Within r2SCAN, Ag5F2H3 (C2/m) is found to have an atomic volume of 12.0 Å3/atom.
Within LDA (VWN), Co4NbRh (F-43m) is found to have a net magnetization of 0.92 μB per atom.
Within LDA, LiNOTi (Pmmn) (remark: doubtful: it includes the strain energy of another functional's geometry) is found to have a formation energy from the elements of -2.37 eV/atom.
Within r2SCAN, Li2O5Sc2Se2Sr3 (I4/mmm) is found to have an effective mass of electrons of 0.47 mₑ.
Br2Cl4InK2Li (P1) was studied in PBEsol, where its Debye temperature derived from elastic moduli equals 147.0 K.
Within mBEEF, AlGa2Mn3 (Cmmm) (sheared by +4.5% between the [010] and [001] axes) is found to have a DOS within ~0.2 eV of EF of 0.469 states/eV per atom, a spin polarization near EF of -37.57 % and a max. atomic spin moment ms of 2.929 μ_B.
BaCaNi2Sb4V2 (C222) was studied in PBEsol+DMFT, where its largest lasting magnetic moment of any d shell in the paramagnetic regime equals 1.694 μ_B, its largest instantaneous d-electron local moment equals 2.530 μ_B and its quasiparticle mass enhancement 1/Z equals 3.028.
Within r2SCAN+D3(BJ), SbS (P-3m1) is found to have a lowest zone-center optical phonon frequency (negative if imaginary) of 15.19 cm-1.
Within HSE06, CMgN2 (R-3m) (-0.5% uniaxial deformation along [0001]) is found to have a theoretical Eg (direct) of 5.878 eV, a strain energy of 0.335 meV/atom and a uniaxial normal stress (compression negative) of -1.810 GPa.
Within PET-MAD-S 1.6 (machine-learned potential), CdMgTe2 (P-4m2) (pressure: 1.5 GPa) is found to have an average lattice thermal conductivity at 300 K of 5.333 W m⁻¹ K⁻¹, a κ_lat ⊥ c at 300 K of 5.416 W m⁻¹ K⁻¹, a c-axis component of the lattice thermal conductivity tensor at 300 K of 5.169 W m⁻¹ K⁻¹ and a directionally averaged lattice thermal conductivity at 300 K without isotope scattering of 5.445 W m⁻¹ K⁻¹.
Within HISS, LiLa2RuO6 (P21/c) (remark: not the ground state; doubtful: differences from other cells or methods may come from unequal k-meshes, smearings or other settings) is found to have a max. atomic spin moment ms of 1.925 μ_B. As measured, LiLa2RuO6 (P21/c) has an ordered moment of 2.2 μB (powder, for Ru, neutron diffraction).
BaHCl (P4/nmm) was studied in r2SCAN, where its mean clamped-ion dielectric constant equals 3.390, its n_avg (long-wavelength limit, mean over directions) equals 1.841 and its birefringence n∥ − n⊥ relative to the optic axis equals -0.013.